Computed values

GGA-PBE gives MoOS (F-43m, no. 216) an atomic volume of 14 Å^3/atom.
As measured, BN (F-43m) has a volume of 5.91 Å³/atom (diffraction). LDA gives BN (Fmm2, no. 42) an atomic volume of 9 Å^3/atom.
PET-OMat-S (machine-learned potential) gives AsBr3Ca2P2Si2 (Cm, no. 8) an atomic volume of 27 Å^3/atom.
When Nb3Sn (Pm-3n) is measured, the volume is 18.49 Å³/atom (diffraction). r²SCAN predicts that A15 Nb3Sn (Pm-3n) has an atomic volume of 19 Å^3/atom.
LDA predicts that Mg4SnGeO4Se4 (Cm) has an atomic volume of 20 Å^3/atom.
WC gives InN4Y3 (Pmmm, no. 47) an atomic volume of 14 Å^3/atom.
GGA-PBEsol predicts that BiSb (R3m, no. 160) has an atomic volume of 32 Å^3/atom.
MACE-MPA-0+D3(BJ) (machine-learned potential) predicts that zinc-blende CGe (F-43m, no. 216) has an atomic volume of 12 Å^3/atom.
GGA-PBEsol predicts that Sr2ZrNbO6 (P4/m) has an atomic volume of 13 Å^3/atom.
optB88-vdW predicts that ordered BiSbS1.5Te1.5 (C2/m, no. 12) has an atomic volume of 31 Å^3/atom.
PET-OMat-S (machine-learned potential) gives IrPd (R-3m, no. 166) an atomic volume of 15 Å^3/atom.
SevenNet-0 (machine-learned potential) predicts that ordered W0.5Mo0.5Si2 (C2/m, no. 12) has an atomic volume of 14 Å^3/atom.